monoclinic In3P2As (space group Pm)
functional: PBE
remark: doubtful: the gap is so narrow that the bands may be inverted
hole eff. mass (directional harmonic avg.): 0.058 mₑ

rhombohedral CuZn (10-10) surface (space group R-3m), film thickness 5.3 Å
functional: PBEsol
work function φ: 4.37 eV

orthorhombic Ta2O5 (space group Cmmm)
functional: LDA
theoretical largest energy gap near the Fermi level: 2.112 eV
theoretical gap between the highest occupied and lowest unoccupied levels: 2.112 eV
experiment: Ta2O5 (phase not stated): band gap = 4.1 eV (approximate value)

trigonal HfZrCN (space group P3m1), W atom occupying a Zr lattice site, dopant: W, 11.1%
functional: r2SCAN
density of states within about 0.4 eV of the Fermi energy: 0.283 states/eV per atom

Al3NPAs (space group P3m1), (11-20) surface, 7.3 Å film
functional: PBE
electron affinity: 3.84 eV

rhombohedral MoSn3S8 (space group R-3m), Br atom occupying a S lattice site (next to 3 Sn), dopant: Br, 12.5%
functional: PBE
density of states within about 0.4 eV of the Fermi energy: 0.348 states/eV per atom

rhombohedral Sb (space group R-3m)
functional: PBE+D3(BJ)
volume per atom: 30.3 Å³/atom
experiment: volume = 29.99 Å³/atom (78 K, diffraction)

trigonal In2NP (11-20) surface (space group P3m1), film thickness 3.9 Å
functional: PBE
mean nearest-neighbour distance: 2.178 Å
separation of the film's two opposite outermost atomic planes: 3.024 Å
shortest nearest-neighbor distance: 2.068 Å

orthorhombic HfTi2Nb3N6 (space group Pmm2)
functional: r2SCAN
ΔHf: -1.53 eV/atom

trigonal InAlPSb (11-20) surface (space group P3m1), film thickness 4.3 Å
functional: PET-MAD-S 1.6 (machine-learned potential)
E_surf: 0.36 J m-2

monoclinic Li2TaNbN4 (010) surface (space group C2/m), film thickness 7.6 Å
functional: PBE0@PBE
ionization potential (IP): 5.31 eV

rhombohedral Sb2SeTe2 (space group R3m), free-standing 2D crystal, 1 ML
functional: PBE+D3(BJ)
remark: doubtful
ionization potential (IP): 5.41 eV

orthorhombic AlRhCo2 (space group Pmmm)
functional: LDA
magnetic moment: 0.00 μ_B/atom

monoclinic Sc5In3N8 (space group Cm), Cd atom occupying an In lattice site (site 1 of 3), 1/6 substitution
functional: PBE
remark: doubtful
net spin magnetisation per cell: 0.172 Bohr magnetons
highest spin moment of any atom: 0.024 Bohr magnetons

orthorhombic MnP (100) surface (space group Pnma), film thickness 7.8 Å
functional: PBE
remark: doubtful
theoretical Eg: 0.00 eV
experiment: bulk MnP (Pnma): band gap = 0 eV (a metal, no gap)

tetragonal CoCu2 (001) surface (space group I4/mmm), film thickness 11.0 Å
functional: LDA
density of states within about 0.2 eV of the Fermi energy: 0.924 states/eV per atom
DOS spin polarization near EF: -64.27 %
highest spin moment of any atom: 1.641 Bohr magnetons

TaW, (010) film, about 9 Å thick ({110} on the underlying cubic axes)
functional: rSCAN
density of states within about 0.2 eV of the Fermi energy: 0.768 states/eV per atom

orthorhombic Si5C (space group Imm2), neutral C-on-Si antisite (next to 2 C), Si-rich limit, 30-atom supercell
functional: PET-MAD-S 1.6 (machine-learned potential)
formation energy E_f: 2.82 eV

tetragonal HfTiO4 (100) surface (space group I-4m2), film thickness 5.9 Å
functional: HSE06
electron affinity: 3.58 eV

orthorhombic BiSbSe3 (100) surface (space group Pnma), film thickness 17.4 Å
functional: HSE06@PBE
theoretical Eg: 1.44 eV

laitakarite (Bi4Se3), neutral C interstitial, Se-rich limit, 28-atom supercell
functional: r2SCAN+D3(BJ)
remark: doubtful: it includes the strain energy of another functional's geometry
formation energy E_f: 4.16 eV

Zr3PtSe8, free-standing 2D crystal
functional: PBEsol
ionization potential (IP): 5.34 eV

Ti2MnCo (space group P4/mmm)
functional: RPBE
theoretical Eg: 0.00 eV

rhombohedral InGaS2 (space group R3m), free-standing 2D crystal, 4-layer slab
functional: rev-vdW-DF2
remark: doubtful
electron affinity: 4.67 eV

In2V2O3S3 (space group C2)
functional: PBEsol
density of states within about 0.4 eV of the Fermi energy: 0.410 states/eV per atom
DOS spin polarization near EF: 77.72 %
highest spin moment of any atom: 1.750 Bohr magnetons

VPO5 (space group C2/m)
functional: PBEsol
a-axis lattice constant: 8.893 Å
b: 6.203 Å
c: 6.202 Å

Zr2SeS3, free-standing 2D crystal
functional: HSE06@PBE
electron affinity: 4.90 eV

half-Heusler HfCoBi, Ni atom occupying a Co lattice site, 1/8 substitution
functional: r2SCAN
theoretical largest energy gap near the Fermi level: 1.059 eV
theoretical gap between the highest occupied and lowest unoccupied levels: 0.000 eV

tetragonal CoAu (space group P4/mmm)
functional: PBE
direction-averaged ρλ: 7.568 10⁻¹⁶ Ω m²
product of resistivity and electron mean free path in the ab plane: 7.790 10⁻¹⁶ Ω m²
(ρλ)_c: 7.159 10⁻¹⁶ Ω m²
mixing enthalpy (reference states: Au and Co, both in space group Fm-3m): 250.2 meV/atom

monoclinic PtNiSi2 (space group Pm)
functional: r2SCAN+rVV10
density of states within about 0.4 eV of the Fermi energy: 0.257 states/eV per atom

monoclinic NbSnS3Se (space group Cm), free-standing 2D crystal, 1 ML
functional: r2SCAN+SOC
theoretical Eg: 0.00 eV

rhombohedral InGaSbAs (11-20) surface (space group R3m), film thickness 8.8 Å
functional: MACE-MPA-0 (machine-learned potential)
E_surf: 0.32 J m-2